Simulation summary

- TiNbSi4 (P21/m), (010) surface, 7.1 Å film: DFT (PBEsol) surface energy 1.69 J/m2
- B2NP (R3m), (11-20)-oriented surface, 5.8 Å film: DFT (PBEsol) theoretical smallest direct gap 1.154 eV
- SrNi2As2 (I4/mmm): MACE-MPA-0 (machine-learned potential) volume 17.9 Å³/atom
- Ti3CN2 (P-3m1), point defect V_N^0, 24-atom cell: revPBE density of states within about 0.4 eV of the Fermi level 0.378 states/eV per atom
- Mn2InB2 (Cmmm): DFT (PBEsol) lattice constant a 2.861 Å, lattice constant b 12.41 Å, lattice constant c 2.864 Å, density 8.048 g/cm³, mean distance to the nearest neighbour 2.060 Å, shortest distance between two atoms 1.730 Å
- Ga2TeSe (Cm), freestanding sheet, 2 layers: DFT-LDA (remark: doubtful) electron affinity 3.90 eV
- L11 PtPd (R-3m), point defect Cu_Pt, 1 in 16: DFT (PBE) (remark: doubtful) density of states within about 0.4 eV of the Fermi level 1.549 states/eV per atom
- HfNbTi2O8 (Cmm2): r2SCAN meta-GGA magnetic moment 0.08 μB/atom
- InGaSe2, freestanding sheet: PBE0@PBE theoretical widest gap near the Fermi level 2.921 eV, theoretical gap between filled and empty levels 2.921 eV
- PtNiGeSi (Pmc21), (010) surface, 11.9 Å film: DFT (PBE) density of states at the Fermi level 0.508 states/eV per atom
- Ge3Si (P3m1), (11-20) surface, 8.0 Å film, hydrogen-capped: r2SCAN meta-GGA ionization potential 4.89 eV
- SnGe2SeTe2 (Cm), (010) surface, 6.3 Å film: DFT (PBE) ionization potential 4.83 eV
- IrSn2 (Fm-3m): optB88-vdW density of states within about 0.4 eV of the Fermi level 0.445 states/eV per atom
- Al2PAs (R3m), point defect V_Al^0 (next to 1 As and 3 P), 28-atom cell: DFT (PBE) (remark: doubtful: the moment doesn't fit the electron count, so bands are partly filled on this k-mesh) net spin moment of the cell 2.789 μB, largest spin moment on one atom 0.197 μB
- marcasite-type CrSb2, (010)-oriented surface, 6.8 Å film: MACE-MPA-0 (machine-learned potential) surface energy 0.65 J/m2
- NiZnS4 (P21/c): DFT (PBEsol) formation energy -0.38 eV/atom
- RuCuAl4 (R-3m): revPBE (remark: doubtful: it includes the strain energy of another functional's geometry) formation energy -0.25 eV/atom
- AlNbO4 (Cmc21): DFT (PBE) electron effective mass 2.04 m_e
- Be4NiSi (F-43m), point defect Be_Si^0, 24-atom cell, from the pure elements: PW91 (remark: doubtful: it includes the strain energy of another functional's geometry) formation energy -1.14 eV
- SrFe2As2 (I4/mmm), (100)-oriented surface, 6.0 Å film: DFT (PBE) density of states within about 0.2 eV of the Fermi level 0.873 states/eV per atom, spin polarisation near the Fermi level -12.52 %, largest spin moment on one atom 2.214 μB
- CdZnSSe (Pmc21): PET-MAD-S 1.6+D3(BJ) (machine-learned potential) formation energy -0.86 eV/atom
- thortveitite-type Lu2Si2O7: HSE06 hybrid DFT theoretical smallest direct gap 6.535 eV [experiment: optical gap 7.15 eV (10 K, exciton peak in synchrotron VUV luminescence excitation)]
- LaRu4P12 (Im-3), point defect Mn_Ru, 1 in 8: r2SCAN meta-GGA density of states within about 0.4 eV of the Fermi level 0.138 states/eV per atom, spin polarisation near the Fermi level -25.16 %, net spin moment of the cell 2.312 μB, largest spin moment on one atom 2.393 μB
- MoRh (R-3m), point defect Rh_Mo^0, under -1% of biaxial strain in the (0001) plane ({111} on the underlying cubic axes), 32-atom cell: DFT (PBEsol) density of states within about 0.4 eV of the Fermi level 0.970 states/eV per atom
- rhombohedral GeTe, (11-20)-oriented surface, 12.5 Å film: DFT (PBEsol) surface energy 0.34 J/m2
- Rb2PbSnCl6 (P4/m): DFT (PBEsol) density 3.629 g/cm³, mean distance to the nearest neighbour 2.907 Å, lattice constant a 7.608 Å, lattice constant c 5.609 Å, mean distance from Rb to its 8 nearest neighbours 3.589 Å
- tetragonal LaOCl (P4/nmm), (100)-oriented surface, 6.2 Å film: DFT (PBE) theoretical smallest direct gap 4.046 eV
- BN (Fmm2), sheet, 3 layers: rev-vdW-DF2 cleavage energy 0.37 J/m2
- Cu3In2AlO6 (C2/m): MACE-MPA-0 (machine-learned potential) shear modulus (Hill average) 43.41 GPa, Young's modulus (Hill average) 117.0 GPa, Poisson's ratio (Hill average) 0.347, longitudinal speed of sound in a polycrystal 5.662 km/s, transverse speed of sound in a polycrystal 2.738 km/s, elastic Debye temperature 389.8 K
- Mg2Cd2Se3Te (P3m1): PET-MAD-S 1.6 (machine-learned potential) volume 29.3 Å³/atom
- NbFeCoSi (F-43m), (110)-oriented surface, 6.2 Å film: DFT-LDA work function 4.31 eV
- AlP (R-3m), (0001)-oriented surface, 6.6 Å film: HSE06 hybrid DFT theoretical smallest direct gap 3.210 eV [experiment: bulk AlP (zincblende, F-43m): smallest direct gap 3.62 eV (300 K, excitonic gap, photoluminescence)]